* Li2BaO2 (I4/mcm, No. 140): r2SCAN calculated Eg 3.45 eV
* Cs4S7 (P1, No. 1): HSE06 calculated Eg 2.77 eV
* PbGeO3 (P21/c): HSE06 calculated Eg 3.66 eV; vs experiment: PbGeO3 (phase not stated): optical gap 3.94 eV (powder, nanostructure, flower-like microstructures of nanorods 100-300 nm wide, optical absorption edge)
* elpasolite cesium sodium scandium chloride: HSE06 calculated Eg 5.54 eV
* ilmenite-type sodium niobium oxide: HSE06 calculated Eg 5.66 eV; vs experiment: NaNbO3 (Pbcm): band gap 3.4 eV (photoconductivity)
* 2H-tantalum(IV) sulfide (P63/mmc, No. 194): rev-vdW-DF2 calculated Eg 0.00 eV
* Ca2H3Br (P-3m1, No. 164): r2SCAN calculated Eg 2.10 eV
* Sr2CaTeO6 (I4/m, No. 87): HSE06 calculated Eg 5.42 eV; vs experiment: Sr2CaTeO6 (monoclinic double perovskite, P21/c): band gap 3.75 eV (ceramic, UV-vis diffuse reflectance)
* dilithium tetrachlorozincate (I-42m, No. 121), start: r²SCAN: GW (G0W0 from r²SCAN) calculated Eg 8.21 eV
* Cs3AlS3 (C2/m, No. 12): HSE06 calculated Eg 3.75 eV
* BeZnPoTe (Pmn21, No. 31): HSE06 calculated Eg 1.91 eV
* SrHgO2 (R-3m, No. 166): QSGW calculated Eg 5.89 eV
* Ca6GaAsO2 (Fm-3m, No. 225): r2SCAN calculated Eg 0.00 eV
* PrBiOSe2 (P4/nmm, No. 129): HSE06 (remark: 4f levels left out) calculated Eg 0.95 eV
* CaGeCl4 (C2, No. 5): HSE06 calculated Eg 4.09 eV
* Na8(O2)(PO4)2 (P-1, No. 2): HSE06 calculated Eg 4.80 eV